Computed values

| Crystal | Symmetry | Functional | Result | lab value |
|---|---|---|---|---|
| γ-copper iodide | #216 | LAK | compressional wave velocity vp 3.26 km s⁻¹; transverse sound velocity vt 1.61 km s⁻¹; ΘD 174 K | longitudinal speed of sound = 2.797 km/s (zincblende, single crystal, 300 K, Hill average of single-crystal constants, ultrasonic pulse), Debye temperature = 168 K (polycrystal, calorimetric, adiabatic calorimetry from 5 K) |
| In1 K1 Se2 | #15 | r2SCAN | a 11.541 Å; unit cell dimension b 11.543 Å; unit-cell edge length c 15.666 Å; β angle 99.50 ° | - |